K2NaCdF6 (I4/m), (100) surface, 9.0 Å film by r²SCAN+SOC → calculated band gap 0.00 eV
TlInF3 (I4/mmm), (100) surface plane, 8.6 Å film by HISS → calculated band gap 3.89 eV
Ni2Au3CuSn6 (P-31m) by HSE06 → calculated band gap 0.00 eV
Bi4Se3Te3 (Cm) by rev-vdW-DF2 → calculated band gap 0.15 eV
Hf2SSe2Te (Pm) by HSE06+D3(BJ) → calculated band gap 0.39 eV
MoO2 (Fm-3m) by HSE06 → calculated band gap 2.52 eV
NbReS4 (P-1), ultrathin sheet, 1 layer by HSEsol → calculated band gap 0.59 eV [lab value: NbReS4 (alloy, P-6m2): optical gap 1.03 eV (1 layer, FTIR absorption onset)]
Ba2GaSnAs (P21/m), (010) surface plane, 6.9 Å film by HSE12 → calculated band gap 0.27 eV
YRh2B2C (I4/mmm), (100) surface, 7.5 Å film by HSEsol → calculated band gap 0.00 eV
LaAlSe2 (Pmc21) by HSE06 → calculated band gap 0.70 eV
Ag3CuIn3 (P63/mmc), (10-11) surface plane, 7.6 Å film by PBEsol → calculated band gap 0.00 eV
BaCaF2 (R-3m), (11-20) surface plane, 10.9 Å film by HSE06 → calculated band gap 0.00 eV
PuB12 (Fm-3m), (001) surface, 3.7 Å film by PBEsol → calculated band gap 0.00 eV
LaNiSb (P63/mmc), (11-20) surface plane, 6.5 Å film by HSE06 (remark: doubtful: the run may have ended in a false, metastable or unconverged electronic or spin state) → calculated band gap 0.27 eV
RhCoPt2 (R-3m), (11-20) surface, 5.4 Å film by r2SCAN → calculated band gap 0.00 eV
Ta2Si (I4/mcm), (100) surface, 12.3 Å film by HSE06 → calculated band gap 0.00 eV [lab value: bulk Ta2Si (I4/mcm): band gap 0 eV (metallic, no gap)]
TiIr4Al5 (P4/mmm), (110) surface plane, 6.2 Å film by r2SCAN → calculated band gap 0.00 eV
Mo2Rh4CoNi (Ima2) by PBEsol → calculated band gap 0.00 eV
KIrSe2 (R-3m), (11-20) surface plane, 7.7 Å film by r2SCAN → calculated band gap 0.59 eV
HfZrSe4I4 (P1) by LDA → calculated band gap 1.05 eV
CaNi4Si2 (I4/mcm) by PBEsol → calculated band gap 0.00 eV
Pu (Fddd), (010) surface plane, 6.9 Å film by PBEsol → calculated band gap 0.00 eV [lab value: bulk Pu (γ, orthorhombic, Fddd): band gap 0 eV (metallic, no gap)]
IrPS3Se (C2/m), ultrathin sheet, 2 layers by HISS+SOC → calculated band gap 3.11 eV
TaNi2Al2Ge (I4/mmm) by HSEsol → calculated band gap 0.00 eV